Simulation summary

formula & space group & system & method & bulk modulus [GPa] & lab value \\
\hline
Cl2 Hg1 O2 Pb1 Sr1 & Cm & - & GGA-PBEsol & 44 & - \\
Nb1 Se1 Ta1 & P4mm & - & HSE06+D3(BJ) & 121 & - \\
Co2 Cu1 W1 & I4/mmm & - & MACE-MPA-0 (machine-learned potential) & 246 & - \\
Co2 Mg1 O3 & C2/m & - & rigid-ion Morse (force field) & 162 & - \\
Se2 Zr3 & I4/mmm & - & rVV10 & 63 & - \\
Mg1 S2 Zr1 & P6_3/mmc & on the lattice of MgZrSe2 & SOGGA11 & 53 & - \\
rock-salt SrO & Fm-3m & - & vdW-DF2 & 85 & bulk modulus 90.6 GPa (isothermal, powder XRD compression) \\
Rh4CoNiZn6 & I4/mmm & - & MACE-MPA-0 (machine-learned potential) & 152 & - \\
Ru1 Sb4 & C222_1 & - & GGA-PBEsol & 91 & - \\
Ca2 Cl6 Mn1 & R-3 & - & rev-vdW-DF2 & 19 & - \\
Nb5Mn & Cmmm & - & PET-OMat-S (machine-learned potential) & 181 & - \\
Be2 S1 Se2 Zn1 & Cmc2_1 & - & PET-MAD-S 1.6 (machine-learned potential) & 79 & - \\
ZrS2 & P63mc & on the lattice of ZrSe2 & r2SCAN+D3(BJ) & 16 & ZrS2 (P-3m1): bulk modulus 32.7 GPa (powder, synchrotron XRD without pressure medium) \\
Al1 As2 In4 Sb3 & Imm2 & - & GGA-PBEsol & 49 & - \\
Ga1 Pd1 Sc1 & P-6m2 & - & r²SCAN & 110 & - \\
Co7 Mn1 & P4/mmm & - & SevenNet-l3i5 (machine-learned potential) & 154 & - \\
Cu1 In4 Ni2 & R-3m & - & GGA-PBEsol & 90 & - \\
Ag3 Cd3 Mg2 & P-6m2 & - & PET-OMAD-S (machine-learned potential) & 73 & - \\
Au2 Pd6 W1 & C2/m & - & MACE-MPA-0 (machine-learned potential) & 178 & - \\
Pd7 V1 & I4/mmm & - & SevenNet-l3i5 (machine-learned potential) & 160 & - \\
Ca1 Ni1 Si2 & Cmcm & - & PET-OMat-S (machine-learned potential) & 91 & - \\
CaB6 & Pm-3m & - & PET-OMat-S (machine-learned potential) & 134 & bulk modulus 170 GPa (powder, synchrotron XRD in a diamond anvil cell at room temperature) \\
Cu3Ni3Cd2 & Pmmm & - & GGA-PBEsol & 156 & - \\
C1 Hf4 N1 Si2 & P-3m1 & - & HSE & 182 & - \\